## tetragonal Zr$_{2}$CN (P4/mmm, no. 123), substitutional O impurity at the N site, 1/8 substitution
PBE results
unit-cell parameter a: 3.294 angstrom
unit-cell parameter c: 4.647 angstrom
average nearest-neighbor distance at the 6-coordinate dopant site: 2.396 angstrom
relative change in volume per atom: 0.104 %

## tetragonal Sr$_{2}$TiNbO$_{6}$ (P4/mmm, no. 123), substitutional Mn impurity at the Ti site, 1/4 substitution
r²SCAN results
unit-cell parameter a: 5.641 angstrom
unit-cell parameter c: 4.000 angstrom
relative change in volume per atom: 1.282 %

## C15 NaAu$_{2}$, substitutional Pt impurity at the Au site, Pt doping level: 6.25%
PBE results
unit-cell parameter a: 7.951 angstrom
average nearest-neighbor distance at the 6-coordinate dopant site: 2.761 angstrom
relative change in volume per atom: -0.828 %

## wurtzite gallium arsenide, biaxially strained by -1.2% in the (0001) plane
PBE results
unit-cell parameter a: 4.001 angstrom
unit-cell parameter c: 6.696 angstrom
measured: unstrained GaAs (P63mc): a = 3.989, c = 6.564 Å (powder)